First-principles data

Compound; Space group; Case; Method; Remark; Result; expt.
double perovskite Cs2AgGaBr6; -; (211)-oriented surface; r2SCAN+rVV10; -; surface energy 0.28 J m⁻²; -
Y2GeI2; #166; -; DFT-HSE06; -; calculated smallest valence-to-conduction band separation at the same k-point 1.04 eV; -
thortveitite (Sc2Si2O7); #12; temperature: 300; Boltzmann equation in r2SCAN; -; "orientation-averaged phonon thermal conductivity at 300 K from r²SCAN Boltzmann transport calculations 9.94 W/m-K; smallest principal value of the lattice thermal conductivity tensor at 300 K calculated with the r²SCAN functional 9.10 W/m-K; κph anisotropy ratio (max/min, 300 K, r2SCAN-BTE) 1.16; mean ratio of phonon line width to phonon frequency at 300 K (DFT-BTE, r2SCAN) 1.85 %; wave-like tunneling fraction of the lattice thermal conductivity at 300 K from the Boltzmann transport equation with r2SCAN 4.22 %"; thermal conductivity = 9.3 W/(m K) (polycrystal, 295 K, steady-state thermoreflectance)
CsRb5BaSi8O20; #6; -; DFT-r2SCAN; -; net magnetic moment μ 0.00 μ_B/atom; -
osarsite (OsAsS); #14; temperature: 300; Boltzmann equation in r2SCAN+rVV10; -; "mean phonon thermal conductivity κph at 300 K calculated using r2SCAN with van der Waals corrections 39.5 W/m-K; lowest directional κL at 300 K (r2SCAN, phonon BTE) 35.97 W/m-K; κph anisotropy ratio (max/min, 300 K, r2SCAN-BTE) 1.25; mean ratio of phonon line width to phonon frequency at 300 K (DFT-BTE, r2SCAN) 0.29 %; wave-like tunneling fraction of the lattice thermal conductivity at 300 K from the Boltzmann transport equation with r2SCAN 0.35 %"; -
In6MoO12; R3; -; DFT-r2SCAN; -; net magnetic moment μ 0.00 μ_B/atom; -
Zr2Nb4In; #65; -; r2SCAN+rVV10; -; E_f -0.07 eV atom⁻¹; -
B2 HfCo; -; -; DFT-PBEsol; the magnetic order is undecided; "site magnetic moment (max.) 0.61 Bohr magnetons; μ_0M_s 0.21 T; absolute spin polarisation at the Fermi level 19 %; energy of the lowest non-ferromagnetic order relative to the ferromagnetic state 1 meV per magnetic atom"; -
BeCo2N2; Pm; no spin; DFT-r2SCAN; -; E_f 0.03 eV atom⁻¹; -
CaPdO2; C2/m; temperature: 300; Boltzmann equation in PET-MAD, on a structure that the potential relaxed and DFT didn't; -; "wave-like tunneling fraction of κL at 300 K from the Boltzmann transport equation with a machine learning potential 0.60 %; relative contribution of four-phonon processes to the scattering of heat-carrying modes at 300 K, from the Boltzmann transport equation with a machine-learned potential 4.8 %; mean free path above which phonons carry half of the heat at 300 K (Boltzmann transport, machine-learned potential) 43.6 nm; lattice contribution to the a-axis thermal conductivity at 300 K (MLFF + BTE) 10.35 W/m-K; lattice thermal conductivity κb at 300 K from BTE calculations with an ML potential 37.26 W/m-K; c-axis lattice thermal conductivity at 300 K from the Boltzmann transport equation with a machine-learned potential 15.06 W/m-K"; -
HfZr2Pd; #99; -; DFT-r2SCAN; -; "crystallographic density Dx 9.48 g/cm3; E_compound − E_competing phases 33 meV/atom; atomisation energy per atom 5.81 eV atom⁻¹; density of states at the Fermi level 0.78 per eV per atom"; -
NaLiSrMgF6; #7; -; DFT-r2SCAN; -; "crystallographic density Dx 3.64 g/cm3; atomisation energy per atom 4.78 eV atom⁻¹"; -
CaMo2O7; P21; -; r2SCANh; -; mean atomic volume 18.5 Å³ per atom; -
KAg3Sn4Ge3Si3As12; #1; -; r2SCAN's bands fitted to HSE06's (with spin-orbit coupling); -; HSE06 band gap of the underlying bands, including spin–orbit coupling 0.45 eV; -
Mn3Al2Si4; #63; -; DFT-r2SCAN; -; "site magnetic moment (max.) 1.48 Bohr magnetons; μ_0M_s 0.00 T; absolute spin polarisation at the Fermi level 0.00 %"; -
Sc2Zr6Ir; R-3; -; DFT-r2SCAN; -; mean atomic volume 22.2 Å³ per atom; -
NiPdRh2O6; #146; -; r2SCAN+U; -; "site magnetic moment (max.) 1.64 Bohr magnetons; μ_0M_s 0.00 T; energy of the lowest non-ferromagnetic order relative to the ferromagnetic state -2 meV per magnetic atom"; -
NbCoSn; #216; temperature: 300, bands: hse06, carriers: holes, doping: 19; AMSET without the carriers' screening of phonons (r2SCAN's bands fitted to HSE06's, with spin-orbit coupling); -; "S (AMSET, p = 10¹⁹ cm⁻³, T = 300 K) 452 μV K⁻¹; AMSET power factor S²σ at optimal hole doping at 300 K 122.5 μW/(cm K²); peak thermoelectric power factor (PF) for holes along the most favorable axis calculated with AMSET at 300 K 122.5 μW/(cm K²); best-to-worst-axis S²σ ratio at 300 K from AMSET, at the hole concentration that maximises the best-axis S²σ 1.0; dimensionless figure of merit at 300 K, optimized over hole concentration, for an assumed phonon thermal conductivity 1.31"; -
MnF4; #109; -; r2SCAN+U; -; "site magnetic moment (max.) 2.39 Bohr magnetons; μ_0M_s 0.61 T; energy of the lowest non-ferromagnetic order relative to the ferromagnetic state 1 meV per magnetic atom"; -
WRe2Te4; #2; temperature: 600, bands: hse06, carriers: electrons, doping: 19; AMSET without the carriers' screening of phonons (r2SCAN's bands fitted to HSE06's, with spin-orbit coupling); -; "μn at 600 K from AMSET 92 cm²/(V s); AMSET electron mobility along the second-best axis at 600 K 107 cm²/(V s); relative contribution of polar optical phonons to electron scattering in the pure crystal at 600 K 81 %; polar optical phonon scattering rate of electrons in the pure crystal at 600 K 12.7 per ps; electron drift mobility μ computed using AMSET at a carrier density of 10¹⁹ cm⁻³ and 600 K 48 cm²/(V s); AMSET n-type conductivity at 600 K for n = 10¹⁹ cm⁻³ 77 S/cm"; -
YAsO3; #33; -; r2SCAN+rVV10; -; net magnetic moment μ 0.00 μ_B/atom; -
CsCu3S3; #223; (221)-oriented surface; DFT-r2SCAN; -; surface energy 0.41 J m⁻²; -
Sc2B2N; #166; -; DFT-r2SCAN; -; E_f -1.37 eV atom⁻¹; -
WMoO4; Cmmm; temperature: 300; Boltzmann equation in r2SCAN+U; -; "mean fractional linewidth ⟨Γ/ω⟩ at T = 300 K from the r2SCAN+U phonon Boltzmann equation 0.89 %; relative contribution of phonon coherences to the lattice thermal conductivity at 300 K (BTE, r2SCAN+U) 0.59 %"; -